Calculated properties

According to vdW-DF-cx, H-phase Ti2AlN has a volume of 12.9 A^3/atom.

According to PBE, L12 PdCu3 (space group Pm-3m) has a heat of formation of -0.10 eV/atom.

At the PBE+D3 level, chrysoberyl (BeAl2O4) shows an optical permittivity ε_opt of 3.16.

According to r2SCAN+rVV10, corrected for spin-orbit coupling, mercury chromium sulfide (HgCr2S4) (space group No. 227) has a calculated energy band gap of 0.35 eV. Experimentally, it has an optical gap of 1.4 eV (spinel, 298 K).

According to r2SCAN+D3, niobium fluoride (NbF5) (space group No. 12) has a length of lattice vector a of 9.453 Å, a b of 14.275 Å, a lattice parameter c of 4.935 Å and a lattice angle β of 98.21 deg. Experiment gives it a = 9.627, b = 14.456, c = 5.128 Å (293 K, powder XRD, on the paper's own axes).

According to PBEsol, LiEuPSe4 (space group Ama2) has a length of lattice vector a of 9.641 Å, a b of 9.726 Å and a lattice parameter c of 7.212 Å. In the lab, it shows a = 10.559, b = 10.415, c = 6.492 Å (crystal structure refinement, on the paper's own axes).

According to HSE06, Ca10Ge16B6O51 (space group No. 32) has a calculated energy band gap of 4.99 eV.

According to PBE+U, yttrium iron garnet (Y3Fe5O12) has a volume of 12.2 A^3/atom. Experiment gives it a volume of 11.85 Å³/atom (diffraction).

At the PBE+D3 level, MoSi2-type OsAl2 shows a length of lattice vector a of 3.152 Å and a lattice parameter c of 8.262 Å. Experiment gives OsAl2 (I4/mmm) a = 3.162, c = 8.302 Å.

At the G0W0 from PBE level, Li2In2SiS6 (space group No. 9) (on the r2SCAN structure) shows a calculated energy band gap of 3.62 eV. In experiments on it, the band gap is 3.61 eV (powder).

At the PBE+D3 level, Heusler Rh2MnGe shows a heat of formation of -0.47 eV/atom.

At the BLYP level, barium bismuth iron sulfide (Ba2BiFeS5) (space group No. 62) shows a vL of 3.21 km/s, a transverse acoustic velocity of 1.85 km/s and a TD of 196 K.